Calculated properties

Within SevenNet-l3i5 (machine-learned potential), orthorhombic PtSi (Pnma) is found to have an energy of formation of -0.68 eV per atom. In experiments on PtSi (Pnma), the formation enthalpy is -0.62 eV/atom (298.15 K).
Within r2SCAN, a Pb<sub>In</sub> center (next to 6 In and 6 Ti) in ZrTiInN (P-6m2, #187) (substitution level 1/8) is found to have a density of states within about 0.4 eV of the Fermi level of 0.514 states/eV per atom.
Within LDA, a S<sub>Cl</sub> center in caesium chloride (CsCl) (Cmmm, #65) (6.25% S doping, -3% biaxial strain in the (110) plane) is found to have a net spin moment of the cell of 0.999 μB and a largest spin moment on one atom of 0.469 μB.
The (11-20) surface of In<sub>3</sub>Al<sub>2</sub>P<sub>5</sub> (R3m, #160) (8.2 Å thin film) was studied in PBE, where its surface energy equals 0.63 J/m².
calcium dichloride (CaCl<sub>2</sub>) (Fm-3m, #225) was studied in HSE06@PBE, where its computed band gap equals 6.39 eV. Experiment gives CaCl2 (Pnnm) a band gap of 10.5 eV (single crystal, XPS and quantum yield).
The (100) surface of InAlP<sub>2</sub> (Pmn2<sub>1</sub>, #31) (4.0 Å thin film) was studied in r2SCAN, where its electron affinity equals 3.61 eV.
The (010) surface of In<sub>2</sub>AlAs<sub>2</sub>Sb (Imm2, #44) (8.6 Å thin film) was studied in SevenNet-0 (machine-learned potential), where its surface energy equals 0.40 J/m².
Within LDA, a (10-10)-oriented film of gallium monoarsenide (GaAs) (roughly 10 angstroms thick) is found to have an electron affinity of 4.25 eV.
Within PBE+D3(BJ), an In<sub>Si</sub> center in willemite-II trisilicon tetranitride (I-43d, #220) (substitution level 1/12) is found to have a net spin moment of the cell of 1 μB and a largest spin moment on one atom of 0.129 μB.
The (110) surface of PtCu<sub>3</sub> (Pmmm, #47) (6.5 Å thin film) was studied in PBE (remark: doubtful), where its density of states within about 0.2 eV of the Fermi level equals 0.386 states/eV per atom.
The (11-20) surface of molybdenum monophosphide (MoP) (P-6m2, #187) (9.6 Å thin film) was studied in PBEsol, where its work function equals 4.61 eV.
A freestanding sheet of Sn<sub>3</sub>S<sub>2</sub>Se<sub>4</sub> (Cm, #8) (2 layers thick) was studied in PBE+D3(BJ) (remark: doubtful), where its mean electron mass equals 0.33 electron masses.
Within PBEsol, AlGa<sub>3</sub>H<sub>12</sub> (R-3m, #166) is found to have a mean electron mass of 0.31 electron masses.
Within PBEsol, a (11-20)-oriented film of MgZnO<sub>2</sub> (thickness ≈ 8 Å, indexed as {110} in the underlying cubic cell, Sn substituted for the outermost Mg) is found to have an ionization potential of 5.34 eV.
The (11-20) surface of Ga<sub>3</sub>AlAs<sub>4</sub> (P3m1, #156) (10.1 Å thin film) was studied in PBE, where its electron affinity equals 3.93 eV.
Si3GeSn2 (Imm2) was studied in PET-OMat-S (machine-learned potential) (remark: without LO-TO splitting), where its top optical phonon equals 425 cm⁻¹.
Within r2SCAN, Cd<sub>2</sub>Sn<sub>3</sub>O<sub>8</sub> (C2/m, #12) is found to have a computed band gap of 1.83 eV.
Within SevenNet-l3i5+D3(BJ) (machine-learned potential), the (010) surface of GeSiN<sub>2</sub>O (Cm, #8) (6.0 Å thin film) is found to have a surface energy of 2.15 J/m².
Within HSE06@PBE, a freestanding sheet of β-gallium monoselenide (4 layers thick) is found to have an electron affinity of 3.79 eV. As measured, GaSe (phase not stated) has an electron affinity of 3.35 eV.
A neutral V<sub>Si</sub> center (site 2 of 3) in Si<sub>4</sub>GeSn<sub>3</sub> (P2, #3) (relative to the pure elements, supercell of 32 atoms) was studied in PBEsol (remark: doubtful: it includes the strain energy of another functional's geometry), where its defect formation energy equals 1.46 eV.
Within r2SCAN, Cs8N2BrCl (F-43m) is found to have a highest zone-centre vibration of the computed cell of 221.7 cm⁻¹.
Within WC, a Ga<sub>Ge</sub> center (site 1 of 2) in SnGe<sub>2</sub>SiO<sub>8</sub> (Cmm2, #35) (substitution level 1/4) is found to have a computed widest gap near the Fermi level of 1.359 eV and a computed gap between filled and empty levels of 0.000 eV.
Within vdW-DF-cx, Pt<sub>4</sub>O<sub>4</sub>SeS<sub>3</sub> (P3m1, #156) (remark: doubtful: the gap is so narrow that the bands may be inverted) is found to have a hole mass (harmonic mean over directions) of 0.446 m_e.
A neutral Ba vacancy (site 2 of 2) in 4H-BaRuO3 (P63/mmc) (40-atom cell) was studied in PBEsol (remark: doubtful), where its density of states within about 0.4 eV of the Fermi level equals 0.590 states/eV per atom.
A neutral Ga interstitial in InGaAl4N6 (Cm) (24-atom cell) was studied in PBEsol, where its net spin moment of the cell equals 1 μB and its largest spin moment on one atom equals 0.133 μB.
Within r2SCAN, a neutral V<sub>Os</sub> center in FeSi-type osmium monosilicide (P2<sub>1</sub>3, #198) (Si-rich limit, 32-atom supercell) (remark: doubtful: it includes the strain energy of another functional's geometry) is found to have a defect formation energy of -0.02 eV.
NaBeAs (P63/mmc) was studied in r2SCAN, where its lattice constant a equals 3.817 Å and its lattice constant c equals 8.865 Å. When NaBeAs (P63/mmc) is measured, a = 3.82, c = 8.948 Å (single crystal, powder and single-crystal diffraction).
A neutral V<sub>S</sub> center (next to 2 Ta and 1 W) in a sheet of TaNbWSe<sub>4</sub>S<sub>2</sub> (relative to the pure elements, supercell of 27 atoms) was studied in PBEsol, where its defect formation energy equals 3.24 eV.
A neutral V<sub>O</sub> center (site 1 of 3) in ditantalum pentoxide (Ta<sub>2</sub>O<sub>5</sub>) (Cmmm, #65) (O-rich limit, 28-atom supercell) was studied in PBE, where its defect formation energy equals 5.76 eV.
Within PET-OMat-S+D3(BJ) (machine-learned potential), a neutral V<sub>O</sub> center in zirconium(IV) oxide (ZrO<sub>2</sub>) (Pbcn, #60) (Zr-rich limit, 24-atom supercell) is found to have a defect formation energy of 1.35 eV.
Ba3PbTi4O12 (I4mm) was studied in PBE+U (remark: doubtful), where its mean electron mass equals 1.01 electron masses.
ilmenite-type lithium metatantalate was studied in PBEsol, where its density equals 7.036 g/cm³, its mean distance to the nearest neighbour equals 1.959 Å, its lattice constant a equals 5.209 Å, its lattice constant c equals 14.21 Å and its mean distance from Ta to its 6 nearest neighbours equals 2.001 Å. As measured, LiTaO3 (trigonal, R3c) has a density of 7.45 g/cm³ (single crystal, 298 K).